| compound | space group | system | method | result | experiment |
|---|---|---|---|---|---|
| orthorhombic Na3Li2AlSi2O8 | Cmce | - | r2SCAN meta-GGA | mass per unit volume 2.68 g cm⁻³; energy above the convex hull of competing phases 4 meV atom⁻¹; energy of cohesion 5.32 eV/atom | density = 2.666 g/cm³ (orthorhombic, powder, X-ray density) |
| Ti3Ta2Al12Si3 | I-4m2 | no spin | DFT (PBE) | incompressibility 122 GPa | - |
| monoclinic Co2Cr2O7 | C2/m | - | r²SCAN+U | largest site-resolved magnetic moment 2.54 Bohr magnetons; magnetisation μ_0M 0.00 T; energy change from FM to the most stable non-FM ordering -21 meV per magnetic atom | - |
| cubic BaSrBiSbO6 | F-43m | - | r2SCAN meta-GGA | mass per unit volume 6.99 g cm⁻³; energy above the convex hull of competing phases 61 meV atom⁻¹; energy of cohesion 4.75 eV/atom | - |
| orthorhombic Rb2K2O(O2) | Pmmm | - | r²SCAN+rVV10 | mass per unit volume 3.23 g cm⁻³; energy above the convex hull of competing phases 32 meV atom⁻¹; energy of cohesion 2.89 eV/atom | - |
| orthorhombic TlMnO4 | Pnma | - | r²SCAN+U | ΔH_f -1.0 eV/atom | - |
| Sc2Mn3Si | P63/mmc | - | r2SCAN meta-GGA | cell volume per atom 16 Å3/atom | - |
| tetragonal RbCoO2 | P4/nmm | - | HSE06 hybrid DFT | calculated band gap 3.3 eV | - |
| cubic Li2SrEuF6 | Fm-3m | - | r2SCAN meta-GGA | mass per unit volume 5.48 g cm⁻³; energy above the convex hull of competing phases 40 meV atom⁻¹; energy of cohesion 4.97 eV/atom | - |
| monoclinic sodium cobalt pyrophosphate | C2/c | - | r2SCAN meta-GGA | mass per unit volume 3.39 g cm⁻³; energy above the convex hull of competing phases 20 meV atom⁻¹; energy of cohesion 5.02 eV/atom | - |
| trirutile Cr2WO6 | - | - | r²SCAN+U | cell volume per atom 10 Å3/atom | volume = 10.35 Å³/atom (diffraction) |
| Cs2ScAgC6 | Amm2 | - | DFT (PBEsol) | cell volume per atom 24 Å3/atom | - |